First-principles data

r²SCAN+U ΔSCF, scaled to measurement gives Sr2Sc2(B2O5)(BO3)2 (No. 2) an estimated E_abs (Ce³⁺, lowest 4f→5d) of 3.90 eV. r²SCAN+U gives LuWO4 (No. 13) a crystal density of 9.93 g cm⁻³ and an energy relative to competing phases of 9 meV per atom. DFT-HSE06 predicts that scheelite-type HfSiO4 has a calculated direct band gap of 6.91 eV. When SrBi2Ta2O9 (Cmc21) is measured, the band gap is 3.94 eV (photoconductivity) and the density is 8.785 g/cm³ (orthorhombic layered perovskite, theoretical density from lattice constants). DFT-HSE06 predicts that Aurivillius-phase SrBi2Ta2O9 (Cmc21) has a calculated direct band gap of 3.81 eV, a crystal density of 8.60 g cm⁻³ and an energy relative to competing phases of -12 meV per atom. r²SCAN+rVV10 predicts that HgCd2TeSe2 (No. 36) has a shear modulus of 13 GPa and a Young's modulus E of 37 GPa. DFT-r2SCAN predicts that CIPS (CuInP2S6) has a magnetic moment per atom of 0.00 μB/atom. DFT-HSE06 gives Y3InO6 (Ia-3) (carriers: electrons) a min[E_CB2(k) − E_CB1(k)] for k near the CBM (HSE06, up to 5 eV) of 2.32 eV. DFT-r2SCAN predicts that the (105) surface of HfTa4Mo5 (P4/mmm) has a workfunction of 4.64 eV. DFT-HSE06 gives SrCo4O8 (No. 166) a calculated band-gap energy of 2.03 eV. G0W0 with the Bethe-Salpeter equation (from r²SCAN) predicts that Ca4Ta2O9 (P-3c1) has a calculated G0W0+BSE optical gap of 5.70 eV, a lowest direct excitonic transition energy from G₀W₀ and the Bethe–Salpeter equation of 5.70 eV and a calculated electron–hole binding energy counted in the optical gap E_opt of 1.34 eV. HSE06 without dispersion (on r²SCAN+rVV10's structures) gives Co(C5H3ON4)(N3)·H2O (No. 14) (scheme: MBD-FI, parts: layers) a HSE06 interlayer binding energy without van der Waals correction of 14.3 meV/Å^2. r²SCAN+rVV10 predicts that the (100) surface of Cd5OS4 (I-4) has a γ_surf of 0.79 J m⁻². When BaSnO3 (Pm-3m) is measured, the Young's modulus is 244 GPa (powder, ultrasonic pulse-echo). When BaSnO3 (cubic, Pm-3m) is measured, the shear modulus is 99.9 GPa (ceramic). DFT-r2SCAN predicts that BaSnO3 (C2/c) has a shear modulus of 25 GPa and a Young's modulus E of 65 GPa. RPA on RPBE's orbitals, for r²SCAN's lowest face gives MgS (F-43m) an E_surf (RPA) of 0.72 J m⁻². DFT-HSE06 gives In8Te12Se3 (C2/c) a calculated direct band gap of 1.63 eV and a calculated band gap in the presence of spin-orbit coupling of 1.52 eV. DFT-HSE06 predicts that W5N6 (No. 193) has a calculated band-gap energy of 0.00 eV.